First-principles data

## Bi2CaMg2 (P-3m1)
r²SCAN+rVV10 results
crystal density: 5.66 g/cm^3
decomposition energy ΔE_d (compound minus competing phases): -93 meV/atom
energy of cohesion: 2.89 eV per atom
lab value: density = 5.8 g/cm³ (Al2CaSi2 type, direct density measurement)

## Pd2Te3Tl (P-3m1)
r²SCAN results
degree of current spin polarization (negative when minority-spin dominated): 0.0 %

## CGa2Hf6N (Fm-3m)
r²SCAN results
crystal density: 12.03 g/cm^3
energy of cohesion: 6.31 eV per atom
DOS at E_F: 0.63 per eV per atom

## F3KOV (Aea2)
r²SCAN+rVV10 results
crystal density: 2.80 g/cm^3
decomposition energy ΔE_d (compound minus competing phases): 70 meV/atom
energy of cohesion: 4.95 eV per atom

## Co5Y (P6/mmm)
r²SCAN results
crystal density: 7.68 g/cm^3
energy of cohesion: 4.71 eV per atom
DOS at E_F: 0.87 per eV per atom
lab value: density = 7.618 g/cm³ (CaCu5 type, X-ray density)

## TiBr3 (P-1)
r²SCAN+U+rVV10 results
remark: the magnetic order is undecided
site magnetic moment (max.): 0.89 Bohr magnetons
μ_0M_s: 0.10 T
ferromagnetic stabilization energy relative to the lowest competing magnetic order: 0.0 meV per magnetic atom

## CrH2MnO4 (Fdd2)
r²SCAN+U results
computed bandgap: 0.83 eV

## FO10Sb2Ta3 (P1)
r²SCAN+rVV10 results
net spin moment: 0.00 Bohr magnetons per atom

## rock-salt CdTe (Fm-3m)
r²SCAN results
crystal density: 7.08 g/cm^3
decomposition energy ΔE_d (compound minus competing phases): 168 meV/atom
energy of cohesion: 2.07 eV per atom
DOS at E_F: 0.42 per eV per atom
lab value: CdTe (F-43m): density = 5.85 g/cm³ (polycrystal, hot-pressed); CdTe (zincblende, F-43m): cohesive energy = 2.08 eV per atom

## K4PdTeSe4 (Pmmm)
HSE06 results
computed minimum direct band gap: 1.26 eV

## Lu2NCl3 (P21/m)
HSE06 results
ΔH_f: -2.19 eV per atom

## MnRu2V (Fm-3m)
PBE results
ΔH_f: -0.14 eV per atom

## AsCrIn2Te3 (R3m)
r²SCAN results
volume per atom: 30.7 A^3/atom

## CrF4Na2 (P21/c), element: Cr
PBEsol+U+V (U and V by linear response) results
PBEsol+U+V max. site moment: 3.09 Bohr magnetons

## LiS2Y (R-3m)
r²SCAN results
volume per atom: 20.4 A^3/atom

## EuMg2Sb2 (P-3m1)
r²SCAN+rVV10 results
remark: the magnetic order is undecided
net spin moment: 0.00 Bohr magnetons per atom
lab value: saturation moment per atom = 1.4 μB (trigonal CaAl2Si2-type, single crystal, in a saturating field, 1.8 K, isothermal magnetization up to 5.5 T)